At the PBEsol level, LaHg2 [P6/mmm, no. 191] (remark: doubtful) shows a mean Fermi velocity of 5.650 10⁵ m/s. According to rVV10, AuTlSeTe [P3m1, no. 156] (pressure: 2 GPa) has a mean Fermi velocity of 2.800 10⁵ m/s. According to PBE, AuCuSnBi [P3m1, no. 156] (remark: doubtful) has a mean Fermi velocity of 7.902 10⁵ m/s. At the r2SCAN level, niobium nitride (NbN) [Fm-3m, no. 225] shows a mean Fermi velocity of 8.991 10⁵ m/s, a shear modulus (Hill average) of 126.0 GPa, a Young's modulus (Hill average) of 334.8 GPa, an elastic constant C11 of 677.6 GPa, an elastic constant C12 of 149.6 GPa and an elastic constant C44 of 72.93 GPa. When NbN (Fm-3m) is measured, the shear modulus is 165 GPa (Voigt average of elastic constants measured by neutron scattering), the Young's modulus is 360 GPa (cubic, 298 K), the C11 is 608 GPa (295 K, neutron scattering), the C12 is 134 GPa (295 K, neutron scattering) and the C44 is 117 GPa (295 K, neutron scattering). According to LDA, CoPt2Fe [Pmmm] has a mean Fermi velocity of 2.834 10⁵ m/s, a spin polarisation near the Fermi level of -62.20 % and a largest spin moment on one atom of 2.987 μB. According to PBEsol, Cu3Ni [Pm-3m, no. 221] (remark: doubtful) has a mean Fermi velocity of 4.912 10⁵ m/s. According to PBE, rocksalt europium sulfide (+1.6% axial strain in the [111] direction) has a mean Fermi velocity of 1.437 10⁵ m/s, a largest spin moment on one atom of 6.567 μB, an energy relative to the unstrained cell of 1.210 meV/atom and a uniaxial stress, positive in tension of 1.176 GPa. According to WC, hcp Ru [P63/mmc] has a mean Fermi velocity of 6.861 10⁵ m/s. According to PBE, CdHgTe2 [P-6m2, no. 187] (pressure: 0.5 GPa) has a mean Fermi velocity of 2.816 10⁵ m/s. At the r2SCAN level, CoAl3 [Pm-3m, no. 221] (-1.5% axial strain in the [111] direction) (remark: doubtful) shows a mean Fermi velocity of 5.815 10⁵ m/s. At the PBEsol level, Pt3Ag [Cmmm] (-1.5% uniaxial strain along [001], other dimensions held) (remark: doubtful) shows a mean Fermi velocity of 4.709 10⁵ m/s. According to r²SCAN+rVV10, Bi2Cd [I4/mmm, no. 139] (remark: doubtful) has a mean Fermi velocity of 10.26 10⁵ m/s. At the PBE level, LaPb3 [Pm-3m, no. 221] (remark: doubtful) shows a mean Fermi velocity of 5.051 10⁵ m/s. According to PBE, HfTiN2 [P-6m2] (remark: doubtful) has a mean Fermi velocity of 4.586 10⁵ m/s. According to PBEsol, FeNi [Pmmn] (remark: doubtful) has a mean Fermi velocity of 2.949 10⁵ m/s. According to r2SCAN, CaIn2Sn [P4/mmm, no. 123] (remark: doubtful) has a mean Fermi velocity of 7.593 10⁵ m/s.